Ga2Al3P5 in Cm was studied in DFT-r2SCAN, where its calculated E_gap equals 1.91 eV.

TiMo5CuAg in Pmm2 was studied in DFT-PBEsol, where its calculated E_gap equals 0.00 eV.

InGa5ScSb7 in R3m was studied in revPBE0+SOC, where its calculated E_gap equals 0.98 eV.

Within rSCAN, YScIn2N4 in P4/mmm (+2.4% biaxial strain in the (001) plane) (remark: doubtful: the gap is so narrow that the bands may be crossed or inverted) is found to have a calculated E_gap of 0.12 eV.

Within DFT (LDA), AgNi2Ga in P4/mmm (on the lattice of PdNi2Ga) is found to have a calculated E_gap of 0.00 eV.

SnHg3STe3 in Pmm2 was studied in DFT-PBEsol, where its calculated E_gap equals 0.00 eV.

Within DFT (LDA), ZrSn2 in Cmcm is found to have a calculated E_gap of 0.00 eV.

Within DD-PBE0, K2HgTe in Fm-3m is found to have a calculated E_gap of 2.49 eV.

Within DFT-r2SCAN, MgCd2WN4 in I-42m (on the lattice of MgZn2WN4) is found to have a calculated E_gap of 2.36 eV.

Within DFT-r2SCAN, Mg2SSe in R-3m (-2% biaxial strain in the (0001) plane) is found to have a calculated E_gap of 2.52 eV.

ZrIrSb in F-43m was studied in DFT-HSE06, where its calculated E_gap equals 2.14 eV. As measured, it has an optical gap of 1.9 eV (diffuse reflectance).

Within LAK, Zr3AuGa5 in P-62m is found to have a calculated E_gap of 0.00 eV.

Within DFT-HSE06, Ga2Se2Te in R-3m (+0.5% biaxial strain in the (0001) plane) is found to have a calculated E_gap of 0.00 eV.

Within DD-RSH-CAM+SOC, Mg4SeTe3 in I-42m (+0.8% biaxial strain in the (001) plane) is found to have a calculated E_gap of 3.39 eV.

Within DFT-HSE06, Ba2ScSbO6 in Fm-3m is found to have a calculated E_gap of 5.35 eV. Experiment gives it a band gap of 4.2 eV (powder, diffuse reflectance).

Within HSE06+D3(BJ), Zr3TiS8 in R-3m is found to have a calculated E_gap of 1.28 eV.